Simulation summary

Cd2HgS2Te (space group P3m1, #156) / PBEsol / ΔHf: -0.42 eV atom⁻¹
L11 PtCu (space group R-3m), -0.5% biaxial strain in the (0001) plane / PBE (remark: doubtful) / near-Fermi-level density of states (DOS, window half-width ≈ 0.2 eV): 0.429 states/eV per atom
W4S5Se3 (space group Pm, #6), biaxially strained by +1% in the (001) plane / LDA / calculated smallest valence-to-conduction band gap at the same k-point: 1.068 eV
ReNiSb (space group F-43m) / PBEsol / lowest optical phonon frequency at Γ (imaginary shown as negative): 127.7 cm⁻¹
HfZrGeSiO8 (space group I-4, #82) / PBE / calculated band gap: 4.19 eV
anatase TiO2 (space group I41/amd) / LDA / atomic volume: 11.1 Å3/atom [measured: volume 11.35 Å³/atom (298 K, diffraction)]
ScGe2SbTe5 (space group P3m1) / HSE06 / calculated band gap: 0.62 eV
InScPI (space group P4mm), at 4.5 GPa / LDA (VWN) / near-Fermi-level density of states (DOS, window half-width ≈ 0.2 eV): 0.379 states/eV per atom / average electron speed at the Fermi level: 4.208 10⁵ m/s
CsLuCl4 (space group R-3m, #166) / PBEsol / K0: 29 GPa
GaB2N2P (space group P3m1, #156), at 16 GPa / GLLB-SC / hole conductivity effective mass (directional harmonic mean): 0.372 m_0
Lu2Si3O9 (space group P6_3/mcm, #193) / MACE-MPA-0 (machine-learned potential) / atomic volume: 13.0 Å3/atom
TiPtAl2 (space group Fm-3m, #225) / PBE / second-order elastic constant C12: 119.7 GPa / second-order elastic constant C44: 76.53 GPa / max. atomic spin moment ms: 1.360 μB / νH: 0.331 / isotropic aggregate VP: 5.115 km s⁻¹ / polycrystalline transverse sound velocity: 2.572 km s⁻¹
WMoS4, freestanding sheet, uniaxially strained by +3.2% along a shortest lattice vector / HSE06@PBE / calculated smallest valence-to-conduction band gap at the same k-point: 2.233 eV
Mo6PtAl (space group Pm-3, #200), uniaxial strain ε = +1.5% along [111] / EAM (force field) / ΔE vs. the undeformed cell: 2.669 meV per atom / uniaxial stress σ (positive in tension): 3.549 GPa
VO2 (space group P4_2nm, #102) / PBE (remark: not the ground state) / density: 4.550 g cm⁻³ / avg. NN distance rNN: 1.840 Å / unit-cell edge length a: 4.580 Å / lattice parameter c: 2.885 Å / average V-site bond length (6 nearest neighbors): 1.947 Å [measured: VO2 (P21/c): density 4.68 g/cm³]
In2Si2O7 (space group Fd-3m, #227) / PET-OMat-S (machine-learned potential) / atomic volume: 9.9 Å3/atom [measured: In2Si2O7 (C2/m): volume 11.89 Å³/atom (300 K, diffraction)]
Co11ZnO16 (space group P-4m2) / r2SCAN / max. atomic spin moment ms: 2.570 μB
half-Heusler YPtSb / PBEsol / calculated smallest valence-to-conduction band gap at the same k-point: 0.345 eV [measured: band gap 0.16 eV (high-temperature resistivity)]
Fe2PtPd (space group Pmmm, #47) / PBE / density: 12.32 g cm⁻³ / avg. NN distance rNN: 2.687 Å / unit-cell edge length a: 2.720 Å / unit-cell parameter b: 3.762 Å / lattice parameter c: 5.443 Å / average Pd-site bond length (12 nearest neighbors): 2.705 Å
SnSi7 (space group R3m) / PET-OMat-S (machine-learned potential) / atomic volume: 22.1 Å3/atom
calcite-type NiCO3 / WC / max. atomic spin moment ms: 1.544 μB [measured: ordered moment 1.9 μB (for Ni, at 4.5 K, by neutron diffraction, on a powder)]
PbCaFeBiO6 (space group F-43m, #216), same cell size and shape as PbCaFeNbO6 / RPBE / near-Fermi-level density of states (DOS, window half-width ≈ 0.2 eV): 0.265 states/eV per atom / spin polarisation of the electronic states near the Fermi level: -79.48 % / max. atomic spin moment ms: 2.474 μB
K2NiF4-type Sr2MoO4, uniaxial strain ε = +2.4% along [100] / PBEsol / near-Fermi-level density of states (DOS, window half-width ≈ 0.2 eV): 0.412 states/eV per atom / ΔE vs. the undeformed cell: 6.019 meV per atom / uniaxial stress σ (positive in tension): 5.554 GPa
AuZn2 (space group I4/mmm, #139) / vdW-DF-cx (remark: without LO-TO splitting) / highest optical phonon frequency at Γ: 228 cm⁻¹
HfRh3 (space group Pm-3m, #221) / SCAN / atomic volume: 14.7 Å3/atom [measured: volume 14.96 Å³/atom (diffraction)]
zinc-blende ZnS (space group F-43m), -2% biaxial strain in the (111) plane / PBE / atomic volume: 19.6 Å3/atom [measured: unstrained ZnS (F-43m): volume 19.84 Å³/atom (diffraction)]
Mn3Pt (space group P-4m2, #115), -2.25% (001) biaxial strain, out-of-plane dimension fixed / SevenNet-0 (machine-learned potential) (remark: doubtful) / ΔE vs. the undeformed cell: 23.06 meV per atom / mean in-plane stress σ∥ (positive = tensile): -13.84 GPa
InBN2 (space group Cm) / MS2 / calculated band gap: 0.90 eV
SrC2N2Te2 (space group C2/c) / PBEsol / calculated band gap: 2.12 eV
Re3B (space group Cmcm, #63) / PBE / unit-cell edge length a: 2.903 Å / unit-cell parameter b: 9.398 Å / lattice parameter c: 7.344 Å / density: 18.88 g cm⁻³ / avg. NN distance rNN: 2.233 Å / minimum first-shell distance around Re: 2.218 Å [measured: a = 2.89, b = 9.313, c = 7.258 Å (diffraction, on the paper's own axes), density 19.36 g/cm³ (orthorhombic, theoretical density from lattice)]
SnSi4Ge5 (space group R3m, #160), +2% (11-20) biaxial strain, out-of-plane dimension fixed / PBE / ΔE vs. the undeformed cell: 8.723 meV per atom / mean in-plane stress σ∥ (positive = tensile): 2.927 GPa
AlNbO4 (space group P21) / SevenNet-0 (machine-learned potential) / K0: 86 GPa